Crystal; Space group; System; measured; Method; Remark; Result
trigonal BiIrRbO6; No. 149; -; -; r2SCAN; -; average volume per atom 18 Å3/atom
tetragonal InFe2Ti; No. 123; -; -; r2SCAN; doubtful: it relaxed to a cell whose proportions differ from the given one's by over 8%; formation energy per atom 0.0 eV per atom
InAl5P2As4; P3m1; -; -; LDA; -; electron effective mass m* 0.34 m0
Ag3Cu2NiSb2; R3m; -; -; r2SCAN; -; "ρ_calc 9.265 g/cm3; mean distance to the closest neighbouring atom 2.693 Å; a-axis length 4.497 Å; unit-cell edge length c 23.11 Å; average distance from the Sb site to its first coordination shell 2.941 Å"
rhombohedral Zn3Be2Se3Te2; No. 160; -; -; PBEsol; -; electron effective mass m* 0.13 m0
monoclinic AlSiGe2C3N; No. 6; -; -; r2SCAN+D3(BJ)-ATM; -; average volume per atom 11 Å3/atom
triclinic C6H8N10O10; No. 2; +1.6% biaxial strain in the (010) plane; unstrained C6H8N10O10 (P-1): volume = 10.11 Å³/atom (173 K, diffraction); HSE06+D3; -; average volume per atom 10 Å3/atom
trigonal SnSi4C5; No. 156; -; -; PBEsol; without LO-TO splitting; maximum zone-center phonon frequency (no LO-TO splitting) 920 cm⁻¹
tetragonal SnZrS4; No. 115; -1% uniaxial strain along [001]; -; PBEsol; -; average volume per atom 23 Å3/atom
hexagonal WSi2; P6222; -; -; SCAN; -; median optical transition energy 3.505 eV
rhombohedral HfCo2NiO6; No. 146; -; -; r2SCAN; -; net magnetic moment μ 0.2 Bohr magnetons per atom
orthorhombic PtYCd2; No. 63; -; -; PBEsol; -; "density of states N(E) averaged over approximately E_F ± 0.2 eV 0.438 states/eV per atom; VRH shear modulus G 32.84 GPa; Hill Young's modulus E_H 88.43 GPa; Hill-averaged Poisson ratio 0.346; isotropic aggregate V_P 3.737 km s⁻¹; polycrystalline shear wave velocity 1.811 km s⁻¹"
tetragonal AgNi3Co4; No. 115; -; -; PBEsol; -; theoretical band-gap energy 0.0 eV
orthorhombic KCO2H; No. 63; +2% biaxial strain in the (100) plane; -; optPBE-vdW; -; average volume per atom 14 Å3/atom
β-cristobalite SiO2; No. 122; -2.4% biaxial strain in the (100) plane; unstrained SiO2 (P3221): volume = 12.54 Å³/atom (diffraction); SCAN+rVV10; -; average volume per atom 14 Å3/atom
cubic In4AgCu3Hf4Mg4; No. 215; -; -; PBEsol; -; formation energy per atom -0.1 eV per atom
tetragonal Ba2Ca2AsBiS; No. 107; -; -; MACE-MPA-0+D3(BJ) (machine-learned potential); -; bulk modulus K 36 GPa
tetragonal Al5Mn2Mo; No. 139; -3% uniaxial strain along [100]; -; HSEsol; -; theoretical band-gap energy 0.0 eV
orthorhombic GaSCl; No. 38; +1.5% biaxial strain in the (001) plane, other dimensions held; -; LDA; doubtful: it relaxed to a cell whose proportions differ from the given one's by over 8%; theoretical band-gap energy 1.9 eV
Ba2GaSbO6; Fm-3m; -; -; SCAN; -; formation energy per atom -2.5 eV per atom
monoclinic FeSbTe; No. 14; +2.25% uniaxial strain along [100], other dimensions held; -; HSE06; -; "theoretical minimum vertical band gap 0.981 eV; hole conductivity effective mass (directional harmonic mean) 0.443 m0; total energy per atom referenced to zero strain 6.739 meV per atom; σ (uniaxial, tension positive) 4.797 GPa"
Mo2Hf2C3; R3m; -; -; MACE-MPA-0 (machine-learned potential); -; "VRH shear modulus G 85.95 GPa; Hill Young's modulus E_H 231.2 GPa; C11 419.4 GPa; C12 168.9 GPa; C13 168.0 GPa; C33 386.2 GPa"
trigonal Ba3As2S8; No. 164; -1.5% biaxial strain in the (0001) plane; -; mBJ; -; electron effective mass m* 0.44 m0
Hf2Pt2S6TeSe; P1; -; -; r2SCAN+D3(BJ); -; formation energy per atom -1.1 eV per atom
lithium niobite (NbLiO2); -; -3.6% uniaxial strain along [11-20]; -; HSE06; -; "theoretical minimum vertical band gap 2.234 eV; hole conductivity effective mass (directional harmonic mean) 0.683 m0; total energy per atom referenced to zero strain 18.26 meV per atom; σ (uniaxial, tension positive) -17.28 GPa"
trigonal Al5Ni4Co; No. 156; -1.2% biaxial strain in the (0001) plane; -; HSE06; -; theoretical band-gap energy 0.0 eV
orthorhombic AlPd2Sr2; No. 43; +1% biaxial strain in the (001) plane; AlPd2Sr2 (Fdd2): a = 10.415, b = 15.582, c = 6.044 Å (293 K, diffraction, on the paper's own axes); r2SCAN; -; "a-axis length 10.52 Å; lattice parameter b 15.86 Å; unit-cell edge length c 5.994 Å; ρ_calc 5.515 g/cm3; mean distance to the closest neighbouring atom 2.802 Å; shortest center-to-vertex distance in the Pd coordination polyhedron 2.563 Å"
hexagonal Pt2NiCo; No. 187; -; -; PBEsol; doubtful: two programs disagree under PBEsol; net magnetic moment μ 0.8 Bohr magnetons per atom
monoclinic AgAuBa; No. 12; -; -; r2SCAN; -; "a-axis length 11.93 Å; lattice parameter b 4.862 Å; unit-cell edge length c 8.371 Å; ρ_calc 8.483 g/cm3; mean distance to the closest neighbouring atom 3.016 Å; angle between the a and c axes of the conventional cell 134.5 deg"
La2Te2HF; P-6m2; -; -; BLYP; -; average volume per atom 25 Å3/atom
Ga2AlAs3; I-4m2; -1.2% biaxial strain in the (001) plane; -; r2SCAN; -; lattice strain perpendicular to the (001) planes 1.069 %
tetragonal WZnCa2O6; No. 87; on the lattice of Sr2ZnWO6; -; r2SCAN; -; "onset of the high-absorption region (α ≥ 10/μm) 3.718 eV; optical reflectivity at a wavelength of 589 nm 15.69 %; refractive index n (λ = 589 nm) 2.312; absorption index k at 589 nm 0.000; refractive index n (λ = 193 nm) 1.928; absorption index k at 193 nm 0.609"